First-principles data

* TiAg6Al in Pmm2: MGGAC reflectivity R(λ = 589 nm) 63.06 %, n(589 nm) 3.219, imaginary part of the refractive index at 589 nm 4.131, n(193 nm) 1.110, imaginary part of the refractive index at 193 nm 1.692
* PSbTi2 in P63/mmc, uniaxial [11-20] strain of +1%: LAK reflectivity R(λ = 589 nm) 42.55 %, n(589 nm) 3.277, imaginary part of the refractive index at 589 nm 2.126, n(193 nm) 1.726, imaginary part of the refractive index at 193 nm 2.335
* post-perovskite MgO3Si, under biaxial strain of -2% in the (001) plane: DFT-PBEsol reflectivity R(λ = 589 nm) 8.968 %, n(589 nm) 1.855, imaginary part of the refractive index at 589 nm 0.000, n(193 nm) 2.099, imaginary part of the refractive index at 193 nm 0.109 [experiment: unstrained MgO3Si (clinoenstatite): refractive index = 1.654 (at 589 nm, single value for biaxial crystal)]
* Be2Hg2S3Te in P4mm: DFT-r2SCAN reflectivity R(λ = 589 nm) 35.22 %, n(589 nm) 1.756, imaginary part of the refractive index at 589 nm 1.802, n(193 nm) 1.994, imaginary part of the refractive index at 193 nm 2.155
* F4O2Rb2Te in I4/m, uniaxial [100] strain of -1.5%: DFT-HSE06 reflectivity R(λ = 589 nm) 3.528 %, n(589 nm) 1.462, imaginary part of the refractive index at 589 nm 0.000, n(193 nm) 1.648, imaginary part of the refractive index at 193 nm 0.090
* Al3Ru in P63/mmc: DFT-r2SCAN reflectivity R(λ = 589 nm) 32.24 %, n(589 nm) 2.892, imaginary part of the refractive index at 589 nm 1.387, n(193 nm) 2.209, imaginary part of the refractive index at 193 nm 3.325
* Ni3W in P63/mmc, biaxially strained by +3.6% in the (11-20) plane, cell otherwise fixed: DFT-r2SCAN reflectivity R(λ = 589 nm) 67.60 %, n(589 nm) 4.421, imaginary part of the refractive index at 589 nm 5.019, n(193 nm) 1.016, imaginary part of the refractive index at 193 nm 2.094
* hexagonal B2Nb: optPBE-vdW reflectivity R(λ = 589 nm) 74.03 %, n(589 nm) 1.724, imaginary part of the refractive index at 589 nm 4.373, n(193 nm) 2.390, imaginary part of the refractive index at 193 nm 2.329
* Cl6CoTi in R-3: DFT-PBEsol reflectivity R(λ = 589 nm) 22.48 %, n(589 nm) 2.413, n(193 nm) 1.659, imaginary part of the refractive index at 193 nm 0.432
* As2La2Pd in P63/mmc, under 1.5 GPa pressure: DFT-r2SCAN reflectivity R(λ = 589 nm) 36.07 %, n(589 nm) 3.091, imaginary part of the refractive index at 589 nm 1.613, n(193 nm) 1.875, imaginary part of the refractive index at 193 nm 2.159
* Cu2MgSSe3Si in Cm, at the lattice parameters of Cu2MnSiSSe3: LC-ωPBE reflectivity R(λ = 589 nm) 11.77 %, n(589 nm) 2.045, imaginary part of the refractive index at 589 nm 0.000, n(193 nm) 2.406, imaginary part of the refractive index at 193 nm 0.000
* CoCuLuP2 in I-4m2: DFT-r2SCAN reflectivity R(λ = 589 nm) 47.35 %, n(589 nm) 2.912, imaginary part of the refractive index at 589 nm 2.611, n(193 nm) 2.021, imaginary part of the refractive index at 193 nm 2.011
* tetragonal BiBrO in P4/nmm, under biaxial strain of -4.5% in the (001) plane: G0W0+BSE reflectivity R(λ = 589 nm) 19.93 %, n(589 nm) 2.613 [experiment: BiBrO (layered BiBrO, P4/nmm): refractive index = 2.2 (nanostructure, at 1550 nm, in the basal plane, spectral ellipsometry)]
* LaOTe in Cmce: DFT-r2SCAN reflectivity R(λ = 589 nm) 37.11 %, n(193 nm) 1.953, imaginary part of the refractive index at 193 nm 1.738
* F8GaNb in Amm2, at the lattice parameters of InNbF8: TASK reflectivity R(λ = 589 nm) 4.336 %, n(589 nm) 1.526, imaginary part of the refractive index at 589 nm 0.000, n(193 nm) 1.762, imaginary part of the refractive index at 193 nm 0.132
* Hf4Mn5Y in P4/mmm: DFT-r2SCAN reflectivity R(λ = 589 nm) 47.50 %, n(589 nm) 3.006, imaginary part of the refractive index at 589 nm 2.618, n(193 nm) 1.359, imaginary part of the refractive index at 193 nm 2.422
* CuPt6Zr in P4/mmm, under 16 GPa pressure: DFT-r2SCAN reflectivity R(λ = 589 nm) 56.88 %, n(589 nm) 4.331, imaginary part of the refractive index at 589 nm 3.428, imaginary part of the refractive index at 193 nm 1.970
* B5AlN4Sb2 in R3: DFT-PBEsol reflectivity R(λ = 589 nm) 31.42 %, n(589 nm) 3.419, imaginary part of the refractive index at 589 nm 0.644, n(193 nm) 2.537, imaginary part of the refractive index at 193 nm 2.027
* Br3Cd3Sb in Pm-3m: WC reflectivity R(λ = 589 nm) 29.51 %, n(589 nm) 2.881, imaginary part of the refractive index at 589 nm 1.134, n(193 nm) 1.396, imaginary part of the refractive index at 193 nm 1.186
* B11 AuTi in P4/nmm, under biaxial strain of -3% in the (110) plane: DFT-PBEsol reflectivity R(λ = 589 nm) 55.22 %, n(589 nm) 3.731, imaginary part of the refractive index at 589 nm 3.308, n(193 nm) 1.236, imaginary part of the refractive index at 193 nm 2.579
* AuPt2Sc in P4/mmm: M11-L reflectivity R(λ = 589 nm) 61.82 %, n(589 nm) 4.070, imaginary part of the refractive index at 589 nm 4.115, n(193 nm) 1.196, imaginary part of the refractive index at 193 nm 1.652
* Al2N2NbW3 in P3m1: MS1 reflectivity R(λ = 589 nm) 49.54 %, n(589 nm) 4.361, imaginary part of the refractive index at 589 nm 2.414, n(193 nm) 2.167, imaginary part of the refractive index at 193 nm 2.557
* CSc2 in P-3m1, under 16 GPa pressure: LAK reflectivity R(λ = 589 nm) 34.45 %, n(589 nm) 3.003, imaginary part of the refractive index at 589 nm 1.517, n(193 nm) 1.635, imaginary part of the refractive index at 193 nm 1.462
* Al2Ru in I4/mmm, +2% strain along the [110] axis, no transverse cell relaxation: DFT-PBEsol reflectivity R(λ = 589 nm) 45.19 %, n(589 nm) 4.923, imaginary part of the refractive index at 589 nm 0.919, n(193 nm) 2.061, imaginary part of the refractive index at 193 nm 2.984
* Co5Ru4 in I4/mmm: DFT-PBEsol reflectivity R(λ = 589 nm) 76.21 %, n(589 nm) 2.918, imaginary part of the refractive index at 589 nm 5.806, n(193 nm) 0.935, imaginary part of the refractive index at 193 nm 2.214
* Ag2CoCu3Sn6 in P3m1: AM05 reflectivity R(λ = 589 nm) 71.96 %, n(589 nm) 2.440, imaginary part of the refractive index at 589 nm 4.793, n(193 nm) 0.837, imaginary part of the refractive index at 193 nm 1.989
* CdPt4Zn3 in I4/mmm: DFT-r2SCAN reflectivity R(λ = 589 nm) 55.65 %, n(589 nm) 2.327, imaginary part of the refractive index at 589 nm 3.149, n(193 nm) 1.601, imaginary part of the refractive index at 193 nm 1.812
* ZnGeP2 in Pmn21: DFT-PBEsol reflectivity R(λ = 589 nm) 42.52 %, n(589 nm) 4.405, imaginary part of the refractive index at 589 nm 1.201, n(193 nm) 1.357, imaginary part of the refractive index at 193 nm 2.641 [experiment: ZnGeP2 (chalcopyrite, I-42d): refractive index = 3.09]
* GeHfO8Zn4 in C2/m: HSE06+BSE reflectivity R(λ = 589 nm) 11.80 %, n(589 nm) 2.046
* Sn6S2PoTe3 in C2/m, +2.25% uniaxial strain along [010]: DFT-r2SCAN reflectivity R(λ = 589 nm) 65.86 %, imaginary part of the refractive index at 589 nm 4.700, n(193 nm) 1.223, imaginary part of the refractive index at 193 nm 1.518
* PdPtSi2 in P4mm: DFT-r2SCAN reflectivity R(λ = 589 nm) 47.39 %, n(589 nm) 3.692, imaginary part of the refractive index at 589 nm 2.461, n(193 nm) 2.021, imaginary part of the refractive index at 193 nm 2.263
* Ni7Re in P-6m2: DFT-r2SCAN reflectivity R(λ = 589 nm) 69.46 %, n(589 nm) 3.366, imaginary part of the refractive index at 589 nm 5.002, n(193 nm) 1.508, imaginary part of the refractive index at 193 nm 1.661